DFT results

When orthorhombic Ag₄Al₃ (#71) is calculated with HISS, the computed band gap is 0.00 eV.
We ran PBEsol on KBaSb (F-43m) and found that its static dielectric constant is 9.8.
We ran PBEsol on tetragonal LaYPd₂ (#123) and found that its elastic constant C13 is 69.01 GPa, its elastic constant C33 is 130.8 GPa, its elastic constant C44 is 17.42 GPa, its Drude plasma energy (mean over directions) is 5.519 eV, its Drude plasma energy (in the basal plane) is 5.662 eV and its Drude plasma energy (along c) is 5.222 eV.
When orthorhombic TaTiCN (#25) is calculated with PET-OMat-S (machine-learned potential), the shear modulus (Hill average) is 134.1 GPa, the Young's modulus (Hill average) is 340.1 GPa, the Poisson's ratio (Hill average) is 0.268, the longitudinal speed of sound in a polycrystal is 6.569 km/s, the transverse speed of sound in a polycrystal is 3.700 km/s and the elastic Debye temperature is 554.5 K.
We ran r2SCAN on pyrite-type PdSe₂ (remark: without LO-TO splitting) and found that its highest zone-center phonon is 224 cm-1. In the lab, PdSe2 (orthorhombic puckered pentagonal layered, Pbca) shows a highest zone-centre phonon of 271.5 cm⁻¹ (300 K, Raman).
When trigonal K₂TeO₃ (#150) is calculated with PBEsol (remark: without LO-TO splitting), the highest zone-center phonon is 746 cm-1.
When rhombohedral Al₅P₃Sb₂ (#160) is calculated with PBEsol, the elastic Debye temperature is 386.4 K.
When tetragonal FeIr₂Rh (#119) (at 6 GPa) is calculated with PBEsol, the lowest optical phonon at the zone centre (negative if imaginary) is 145.6 cm⁻¹.
We ran r2SCAN on monoclinic Cs₂RbTlPd₂S₄ (#8) (+3.38% shear strain between [001] and [010]) and found that its static dielectric constant is 13.0.
When tetragonal Co₂NiAl (#123) is calculated with HSE06, the volume is 11.7 Å³/atom.
We ran r2SCAN+rVV10 on hexagonal YHBrI (#186) (at 3 GPa) and found that its volume is 22.3 Å³/atom.
When rhombohedral Ti₄NbMo₃C₄ (#160) is calculated with PET-MAD-S 1.6 (machine-learned potential) (remark: doubtful: the cell is unstable against strain in DFT), the elastic constant C44 is 73.87 GPa, the Poisson's ratio (Hill average) is 0.317, the longitudinal speed of sound in a polycrystal is 6.759 km/s, the transverse speed of sound in a polycrystal is 3.498 km/s and the elastic Debye temperature is 498.2 K.
We ran HSE06+D3 on monoclinic ZrSe₂Br₂ (#12) (-3.6% biaxial strain in the (001) plane) and found that its volume is 27.1 Å³/atom.
We ran BEEF-vdW on tetragonal BaCu₂P₄ (#139) and found that its density of states within about 0.2 eV of the Fermi level is 0.348 states/eV per atom.
We ran MACE-MPA-0 (machine-learned potential) on monoclinic AuAsTe₄ (#12) (+1.5% uniaxial strain along [100]) and found that its lowest optical phonon at the zone centre (negative if imaginary) is 38.53 cm⁻¹.
We ran HISS on orthorhombic ScIrGa₂ (#63) and found that its volume is 16.6 Å³/atom.
When monoclinic Na₂ThAu₂Se₄ (#12) is calculated with PBEsol, the bulk modulus is 36 GPa.
We ran PBEsol on ScAlN2 (Pmmn) (-1.5% uniaxial strain along [100]) and found that its volume is 9.7 Å³/atom.
We ran HSE06 on orthorhombic ZrV₅ (#65) (remark: doubtful: it relaxed to a cell whose proportions differ from the given one's by over 8%) and found that its volume is 14.7 Å³/atom.
When monoclinic In₂AlGaSSe₃ (#8) is calculated with LDA, the bulk modulus is 31 GPa.
We ran PBEsol on monoclinic CaGaH₅ (#4) (+1% biaxial strain in the (001) plane) and found that its lowest optical phonon at the zone centre (negative if imaginary) is 44.89 cm⁻¹.
When tetragonal K₂TeBr₄I₂ (#87) (on the lattice of Rb2TeBr4I2) is calculated with SOGGA11 (remark: without LO-TO splitting), the highest zone-center phonon is 184 cm-1.
When LaSc4P4As (Imm2) is calculated with PBEsol, the longitudinal speed of sound in a polycrystal is 6.217 km/s, the transverse speed of sound in a polycrystal is 3.562 km/s and the elastic Debye temperature is 432.5 K.
When Na2ZrCl6 (I4/m) is calculated with r2SCAN+D3(BJ)-ATM (remark: doubtful), the hole mass (harmonic mean over directions) is 2.012 m_e.
We ran r2SCAN+D3(BJ) on cubic Na₃TeF (#221) (-2.4% biaxial strain in the (001) plane) and found that its volume is 19.1 Å³/atom.
When orthorhombic Sn₄SSe₂Te (#65) is calculated with SevenNet-0 (machine-learned potential), the shear modulus (Hill average) is 19.62 GPa, the Young's modulus (Hill average) is 51.19 GPa, the Poisson's ratio (Hill average) is 0.304, the longitudinal speed of sound in a polycrystal is 3.458 km/s, the transverse speed of sound in a polycrystal is 1.834 km/s and the elastic Debye temperature is 200.5 K.
When cubic W₆SiAs (#200) is calculated with PET-MAD-S 1.6 (machine-learned potential), the shear modulus (Hill average) is 129.7 GPa, the Young's modulus (Hill average) is 330.2 GPa, the elastic constant C11 is 463.6 GPa, the elastic constant C12 is 131.3 GPa, the elastic constant C44 is 109.9 GPa and the Poisson's ratio (Hill average) is 0.273.
When Ba2Mg2As2O (I4/mmm) is calculated with SOGGA, the volume is 22.9 Å³/atom.
We ran PBEsol on monoclinic Sr₂SbSnBi (#11) and found that its volume is 35.9 Å³/atom.
When trigonal CaCo₂O₆ (#162) (+2.25% uniaxial strain along [11-20]) is calculated with r2SCAN, the computed band gap is 0.00 eV.
When tetragonal MoCu₃Al₂ (#123) is calculated with WC, the density of states within about 0.2 eV of the Fermi level is 0.191 states/eV per atom.
We ran r2SCAN on Cd2SnSiAs4 (I-4) and found that its formation energy is -0.20 eV/atom.